Compound, Symmetry, System, Theory, Remark, Calculated smallest direct gap [eV], measured
(11-20)-oriented rhombohedral ZnCdMg2O4 surface, "R3m, rhombohedral", 6.2 Å thick, HSE06, -, 2.500, -
(11-20)-oriented wurtzite CdO surface, -, 7.3 Å thick, HSEsol, -, 1.906, "bulk CdO (rock salt, Fm-3m): smallest direct gap = 2.3 eV"
rutile (TiO2), -, "(001) face, 4.4 Å thick", PBEsol, -, 1.437, "bulk TiO2 (rutile, P42/mnm): smallest direct gap = 3.2 eV"
(010)-oriented orthorhombic GeSiO4 surface, "Cmmm, orthorhombic", 12.4 Å thick, LAK, -, 3.000, -
(11-20)-oriented rhombohedral MgPbSe2 surface, "R-3m, rhombohedral", 6.1 Å thick, PBEsol, doubtful: the gap is so narrow that the bands may be crossed or inverted, 0.135, -
rhombohedral BiSbTe3, "R3m, rhombohedral", "nanosheet, 2-layer-thick film", HSE06@PBE, -, 0.725, -
Al2SrSi2, -, "(11-20) thin film, about 8 Å thick, orientation given in the ordered crystal's axes, with calcium in place of the outermost strontium", HSE03, -, 1.243, -
InP, -, -, HSE06@PBE, -, 1.332, band gap = 1.35 eV (300 K)
cuprite Cu2O, -, -, HSE06, -, 2.124, band gap = 2.17 eV (cuprite)
SnHf3O8, Immm, -, PBEsol, -, 2.657, -
TeSe, C2, -, HSE06@PBE, -, 0.515, "Se0.5Te0.5 (alloy, P3121): optical gap = 0.75 eV (approximate, nominal composition, optical absorption)"
2H-SnS2, "P-3m1, trigonal", -, revTPSS, -, 1.899, "smallest direct gap = 2.88 eV (CdI2 type, single crystal, forbidden direct transitions, optical absorption)"
(010)-oriented monoclinic Ga5As4Sb surface, "Cm, monoclinic", 4.1 Å thick, PBEsol, -, 1.556, -
(110)-oriented GaP surface, -, 3.9 Å thick, HSE06@PBE, -, 2.821, "bulk GaP (zincblende, F-43m): smallest direct gap = 2.8 eV (0 K)"
AlGa4P5, -, "(100) thin film, roughly 9 Å in thickness, a {310} face of the cubic parent, outermost gallium substituted with indium", PBE, -, 1.394, -
In2SeS, R3m, -, HSE06@PBE, -, 0.967, -
(010)-oriented monoclinic Al2Ga3As5 surface, "Cm, monoclinic", 6.0 Å thick, PBEsol, doubtful, 0.549, "Al0.40Ga0.60As (alloy, F-43m): band gap = 1.92 eV (film, 296 K, band-edge photoluminescence peak energy, composition by AES)"
(11-20)-oriented trigonal CuAgCl2 surface, "P3m1, trigonal", 7.9 Å thick, HSE06, -, 2.909, -
SnGeSeTe, R3m, "(11-20) surface, 6.3 Å film", r²SCAN, -, 1.088, -
(11-20)-oriented trigonal Al3PAs2 surface, "P3m1, trigonal", 5.9 Å thick, vdW-DF-cx, -, 0.385, -
(11-20)-oriented trigonal GaCaGeH surface, "P3m1, trigonal", 4.2 Å thick, optB86b-vdW, -, 1.100, -
(101)-oriented tetragonal InTe surface, "I4/mcm, tetragonal", 10.8 Å thick, HSEsol, doubtful: the gap is so narrow that the bands may be crossed or inverted, 0.735, "bulk InTe (I4/mcm): band gap = 0.22 eV (polycrystal, optical absorption)"
SnSi3, R3m, "(11-20) surface, 8.1 Å film, hydrogen-capped", HSE06, -, 1.803, -
K5Ba2Sb3, I4/mmm, -, r2SCAN+D3(BJ)-ATM, -, 0.976, -
SiGe3H, -, "nanosheet, H → Cl in the outermost H layer", PBEsol, -, 0.183, -
GeSi2, P3m1, "(11-20) surface, 3.9 Å film, hydrogen-capped", HSEsol, -, 2.817, -
rhombohedral Al2O3, "R3m, rhombohedral", -, HSE06, -, 6.102, "Al2O3 (α, R-3c): band gap = 8.7 eV (single crystal)"
(100)-oriented α-PbO2-type GeO2 surface, "Pbcn, orthorhombic", 8.6 Å thick, HSE06@PBE, -, 3.759, "bulk GeO2 (rutile, P42/mnm): band gap = 4.68 eV"
Si3GeSn2, P3m1, "(11-20) surface, 6.1 Å film, hydrogen-capped", r²SCAN, -, 1.600, -
(010)-oriented orthorhombic Al2GaP3 surface, "Imm2, orthorhombic", 11.7 Å thick, PBE0@PBE, -, 3.215, -
BN, P-6m2, "sheet, 2 layers", PBE0@PBE, -, 6.660, "BN (hexagonal (layered), P63/mmc): smallest direct gap = 6.42 eV (film, 300 K, photocurrent excitation spectroscopy)"
RbNaHI, P4mm, "(110) surface, 12.3 Å film", HSE06@PBE, -, 4.217, -